DFT results

LDA gives a 2D sheet of SiSSe [No. 156] (thickness of 3 layers) a calculated bandgap energy of 0.17 eV.
HSE03 predicts that the (11-20) face of SnSi₃ [No. 156] (hydrogen-terminated film, 6.1 Å thick) has a calculated bandgap energy of 2.50 eV.
WC gives the (110) face of B2 ZnTi (8.8 Å thick) a calculated bandgap energy of 0.00 eV.
r²SCAN gives the (010) surface of Ga2AlAs3 [Imm2] (18.1 Å film) a calculated bandgap energy of 1.19 eV.
PW91 gives a (110) film of LaCu2In (about 7 Å thick) a calculated bandgap energy of 0.00 eV.
B3LYP gives SiGe3N4O2 [P1] a calculated bandgap energy of 5.13 eV.
PBE predicts that MoWVSi₆ [No. 42] has a calculated bandgap energy of 0.00 eV.
PBE predicts that the (11-20) surface of MgCdSSe [P3m1] (6.3 Å film) has a calculated bandgap energy of 2.26 eV.
PBEsol predicts that the (010) face of TaYO₄ [No. 14] (7.4 Å thick) has a calculated bandgap energy of 3.53 eV. In experiments on TaYO4 (phase not stated), the optical gap is 5.1 eV (undoped, absorption and luminescence spectra).
HSE06@PBE predicts that a 2D sheet of BN [No. 187] (thickness of 4 layers) has a calculated bandgap energy of 5.64 eV. In the lab, BN (P-6m2) shows an optical gap of 6.1 eV (film, 1 layer, 10 K, deep-UV reflectance and photoluminescence).
PBEsol gives Al₄C [No. 166] a calculated bandgap energy of 0.00 eV.
r2SCAN+rVV10 predicts that MoWSe₄ [No. 51] has a calculated bandgap energy of 1.00 eV. Measurements on Mo0.5W0.5Se2 (monolayer, P63/mmc) find an optical gap of 1.57 eV (monolayer, 300 K, photoluminescence).
LDA gives Ni₂SSe [No. 99] a calculated bandgap energy of 0.00 eV.
PBEsol predicts that the (101) surface of L10 NiFe [P4/mmm] (12.1 Å film) has a calculated bandgap energy of 0.00 eV.
PBE predicts that CuAgCs₂O₂ [No. 12] has a calculated bandgap energy of 1.30 eV.
PBE0 gives 3C-SiC [No. 216] a calculated bandgap energy of 3.07 eV. In experiments on it, the band gap is 2.36 eV (3C, 300 K).
HSE06@PBE predicts that SnSiO₄ [No. 113] has a calculated bandgap energy of 3.59 eV.
PBE gives HfSiO4 [I41md] a calculated bandgap energy of 3.40 eV. Experimentally, HfSiO4 (amorphous) has a band gap of 6.0 eV.
LDA gives the (100) face of NiIrGe₂ [No. 31] (5.4 Å thick) a calculated bandgap energy of 0.00 eV.
PBE predicts that a film with its surfaces parallel to the (111) planes of In (thickness: approx. 10 Å) has a calculated bandgap energy of 0.00 eV.
vdW-DF-cx predicts that HfCl₄ [No. 13] has a calculated bandgap energy of 3.96 eV.
PW91 gives the (100) face of IrTiSi₂ [No. 31] (7.9 Å thick) a calculated bandgap energy of 0.00 eV.
HSE06@PBE gives Bi₂Sb₂SeS₃Te₂ [No. 6] a calculated bandgap energy of 1.18 eV.
PBEsol gives the (111) face of bcc Fe (8.1 Å thick) a calculated bandgap energy of 0.00 eV. In experiments on bulk Fe (Im-3m), the band gap is 0 eV (a metal, no gap).